DFT results

K3Mo2Cl9 (P63/mmc), (0001) in-plane biaxial strain of +1.2% | DFT-PBE | magnetic moment 0.3 Bohr magnetons per atom
MgCdHfGeO6 (R3) | DFT-r2SCAN | a 5.232 Å | lattice constant c 13.95 Å | mass density 7.289 g/cm^3 | average nearest-neighbor distance 1.966 Å
BiSbS4 (P-6m2) | PET-MAD-S 1.6 (machine-learned potential) | average volume per atom 23 Å³ per atom
Ru5Co4Ni (P4/mmm) | DFT-PBE (remark: doubtful: it includes the strain energy of another functional's geometry) | E_form 0.3 eV atom⁻¹
SnGeN2 (Ima2), (010) in-plane biaxial strain of +3% | DFT-PBE | average volume per atom 15 Å³ per atom
NaCl-type VH | DFT-r2SCAN | average volume per atom 8 Å³ per atom
CsCl-type CsBr (Pm-3m), at 3 GPa | GW (G0W0 from PBE) | calculated energy band gap 6.8 eV; vs experimental value: CsBr (Pm-3m) at ambient pressure: band gap = 7.3 eV
Si5C3Ge2 (I-4m2) | PET-MAD-S 1.6 (machine-learned potential) | average volume per atom 14 Å³ per atom
Ga5BAs6 (P3m1), -3% biaxial strain in the (10-10) plane | DFT-PBEsol | mean in-plane stress σ∥ (positive = tensile) -5.066 GPa
GaP (R-3m) | DFT-PBE (remark: doubtful: it includes the strain energy of another functional's geometry) | energy relative to zinc blende 121.3 meV atom⁻¹
S (P3121), (11-20) in-plane biaxial strain of +1.6% | PBE+D4 | strain energy 2.717 meV atom⁻¹ | mean in-plane stress σ∥ (positive = tensile) 1.179 GPa
BiSeCl (Pnma), +3.38% [010]/[001] shear strain | HSE06@PBE | calculated energy band gap 2.3 eV